Compound, Space group, Case, experimental value, Method, Remark, Result
PtNi, "R-3m, No. 166", -, "PtNi (disordered, Fm-3m): saturation moment per atom = 0.25 μB (disordered, vibrating sample magnetometer)", DFT-LDA, -, net magnetic moment μ 0.5 Bohr magnetons per atom
schreibersite (triiron phosphide), -, +0.5% uniaxial strain along [001], "unstrained Fe3P (Fe3P type, I-4): a = 9.11, c = 4.46 Å; unstrained Fe3P (I-4): density = 7.132 g/cm³ (X-ray)", GGA-PBEsol, -, lattice constant a 8.882 Å; c 4.336 Å; mass per unit volume 7.710 g/cc; average nearest-neighbor distance ⟨d_NN⟩ 2.233 Å; smallest first-neighbour distance of iron 2.211 Å; d_max from Fe to its first coordination shell 2.891 Å
Ti2NbHfO8, "Pmmm, No. 47", at 16 GPa, -, r²SCAN, -, N(E) within ~0.4 eV of E_F 0.347 states/eV per atom
YAl2InN4, P2/m, -, -, PET-MAD-S 1.6 (machine-learned potential), without LO-TO splitting, highest Γ-point phonon frequency 686 cm^-1
FeNiO3, "R32, No. 155", -, -, r²SCAN, -, net magnetic moment μ 0.0 Bohr magnetons per atom
K3In3Bi2, P-6m2, -, -, GGA-PBEsol, -, formation energy per atom -0.1 eV per atom
tetrataenite (NiFe), -, -, "Fe0.5Ni0.5 (alloy, Fm-3m): ordered moment = 2.6 μB (for Fe, neutron diffraction and magnetometry)", MS2, -, N(E) within ~0.2 eV of E_F 0.641 states/eV per atom; average electron speed at the Fermi level 4.916 10⁵ m/s; electron spin polarization in an energy window around E_F -49.49 %; maximum spin magnetic moment on a single atom 2.787 Bohr magnetons
BiSbGa2Te6, -, "two-dimensional crystal, +1.5% biaxial strain in its plane", -, GGA-PBE, -, average nearest-neighbor distance ⟨d_NN⟩ 2.721 Å; vertical height h between the lowest and highest atoms 8.684 Å; smallest first-neighbour distance of bismuth 2.990 Å; d_max from Bi to its first coordination shell 3.400 Å
TiTaC2, "P-6m2, No. 187", at 3 GPa, -, PET-OMAD-S (machine-learned potential), -, cell volume per atom 10 A^3/atom
orthorhombic magnesium silicon nitride, "Pna21, No. 33", -, -, GGA-PBE, -, d_max from N to its first coordination shell 1.771 Å
ZrO2, P42/nmc, on the lattice of SnO2, -, DFT-LDA, -, CBM effective mass 0.78 m₀
Ru3Co5Si2Ge2, "Pmm2, No. 25", on the lattice of Co5Ni3Si2Ge2, -, GGA-PBE, -, N(E) within ~0.4 eV of E_F 1.109 states/eV per atom
Cd3HgSe4, P3m1, -, -, B3PW91, -, calculated smallest direct gap 1.157 eV
Cu3Ba2LuO6, "P4/mmm, No. 123", +2% biaxial strain in the (110) plane, -, r²SCAN, -, N(E) within ~0.4 eV of E_F 0.408 states/eV per atom; E(ε) − E(0) 6.896 meV atom⁻¹; mean in-plane stress σ_∥ (positive = tensile) 3.554 GPa
Ga2S2Se, P-3m1, at 1.5 GPa, -, PBE+D3(BJ), -, N(E) within ~0.2 eV of E_F 0.414 states/eV per atom
Al2InBAs4, "R3m, No. 160", -, -, PET-MAD-S 1.6 (machine-learned potential), -, c44 34.23 GPa
lanthanum copper oxyselenide, "P4/nmm, No. 129", -1% biaxial strain in the (110) plane, "LaCuOSe (P4/nmm): hole mass = 1.6 m_e (film, 1.7e+21 carriers per cm³, Mg-doped, degenerate, Drude analysis with Hall data, free-carrier absorption)", r2SCAN+D3(BJ), -, hole eff. mass (directional harmonic avg.) 0.704 m₀; E(ε) − E(0) 1.690 meV atom⁻¹; mean in-plane stress σ_∥ (positive = tensile) -1.454 GPa
GeSi5C6, "P3m1, No. 156", on the lattice of SnSi5C6, -, GGA-PBEsol, -, calculated smallest direct gap 2.967 eV
SnGeBi4Te8, -, two-dimensional crystal, -, HSE06@PBE, doubtful, ionization energy 5.4 eV
SeTiO4, "Cmmm, No. 65", -, -, GGA-PBEsol, -, cell volume per atom 11 A^3/atom
Mo2Se3Te, "P3m1, No. 156", P3m1 order with 24% unlike pairs, "Mo2Se3Te (alloy, P63/mmc): optical gap = 1.42 eV (1 layer, photoluminescence peak)", optB88-vdW, -, calculated band-gap energy 0.7 eV
Zr2Hf2N3, "R3m, No. 160", -, -, r²SCAN, -, N(E) within ~0.2 eV of E_F 0.569 states/eV per atom
MnCo2Fe3, "P-3m1, No. 164", +1% biaxial strain in the (0001) plane, -, PET-OMat-S (machine-learned potential), -, E(ε) − E(0) 2.693 meV atom⁻¹; mean in-plane stress σ_∥ (positive = tensile) 3.729 GPa
RbCs3ClI3, "R-3m, No. 166", +2% biaxial strain in the (10-10) plane, -, HSE06@PBE, -, calculated band-gap energy 4.6 eV
HgCd3S2Se2, "Pm, No. 6", -, -, GGA-PBE, doubtful: the gap is so narrow that the bands may be inverted, CBM effective mass 0.04 m₀
InNi2Mg, "Fm-3m, No. 225", on the lattice of MgAg2In, -, r²SCAN, -, density of states at the Fermi energy 0.772 states/eV per atom; average electron speed at the Fermi level 4.975 10⁵ m/s
Co2LaYSi2, "P4mm, No. 99", -, -, GGA-PBEsol, -, N(E) within ~0.2 eV of E_F 0.785 states/eV per atom
anatase hafnium(IV) oxide, -, -, HfO2 (phase not stated): static permittivity = 25 (298 K), DFT-LDA, -, static dielectric constant κ 12
elemental chromium, "Im-3m, No. 229", -, bulk modulus = 160 GPa (298 K), GGA-PBEsol, -, bulk modulus B 285 GPa
Ni7Pd2Fe2Mn, "P4mm, No. 99", +2% biaxial strain in the (001) plane, -, GGA-PBEsol, -, lattice strain perpendicular to the (001) planes -2.431 %
ZrSi3O8, P2/m, -, -, GGA-PBEsol, -, cell volume per atom 9 A^3/atom
Ru3Mo, "P63/mmc, No. 194", +1.5% biaxial strain in the (0001) plane, -, SevenNet-l3i5 (machine-learned potential), -, cell volume per atom 15 A^3/atom